First-principles data

DD-r²SCANH with spin-orbit coupling gives anti-K2NiF4-type K4OBr2 a calculated band gap of 4.15 eV.

r²SCAN+rVV10 gives DySi3O (P21/m) (remark: 4f levels left out) a calculated band gap of 0.98 eV.

r²SCAN+rVV10 predicts that Cs4ZnSb2 (R-3m) has a calculated band gap of 1.21 eV.

HSE06 hybrid DFT gives monoclinic V2O5 (C2/m) a calculated band gap of 3.54 eV. When V2O5 (orthorhombic alpha-V2O5, Pmmn) is measured, the optical gap is 2.47 eV (powder, UV-Vis absorption).

HSE06 hybrid DFT gives ZnMn3O7 (P63) a calculated band gap of 3.33 eV.

r²SCAN+rVV10 predicts that LiCu2InS4 (I-4) has a calculated band gap of 0.00 eV.

G0W0 with spin-orbit coupling gives B2AsP (I-42d) a calculated band gap of 2.00 eV.

HSE06 hybrid DFT predicts that trigonal MoSeS (P-3m1) has a calculated band gap of 0.98 eV. In the lab, MoSeS (Janus 1H monolayer, P3m1) shows an optical gap of 1.75 eV (monolayer, 77 K, photoluminescence).

HSE06 hybrid DFT predicts that CsMg3GeBi (P4/nmm) has a calculated band gap of 0.85 eV.

r2SCAN meta-GGA predicts that monoclinic Fe3CoAs4 (Pm) has a calculated band gap of 0.00 eV.

HSE06 hybrid DFT predicts that orthorhombic AlTeBr (Pnnm) has a calculated band gap of 3.68 eV.

HSE06 hybrid DFT gives monoclinic ScGa3O5 (C2/m) a calculated band gap of 3.83 eV.